| compound | symmetry | system | theory | result | experiment |
|---|---|---|---|---|---|
| La2LuAlO6 | #148 | - | HSE | net magnetization 0.0 μB per atom | - |
| MnFeO(AsO4) | C2/c | - | r²SCAN | maximum local moment m_max 4.05 μ_B; net magnetization 0.00 T; abs(P(EF)) 100 %; ferromagnetic stabilization energy relative to the lowest competing magnetic order -90 meV per magnetic atom | - |
| LaCeRu4 | #216 | - | r²SCAN | calculated energy gap 0.0 eV | - |
| Bi6Cr2O15 | #37 | - | r2SCAN+rVV10 | elastic shear modulus 19 GPa; Young's modulus (Y) 50 GPa | - |
| LiBaF3 | #221 | compare: mixture | GGA-PBE | band-gap energy calculated with the Perdew–Burke–Ernzerhof functional 6.67 eV | optical gap = 10.08 eV (single crystal, VUV absorption edge) |
| Tl3ZnBr5 | #62 | - | HSE | calculated energy gap 4.1 eV | - |
| MnCrF6 | P-1 | - | GGA-PBE | net magnetization 0.0 μB per atom | - |
| PbSnO3 | Imma | - | r²SCAN | atomic volume 14 Å³/atom | PbSnO3 (Fd-3m): volume = 15.39 Å³/atom (diffraction) |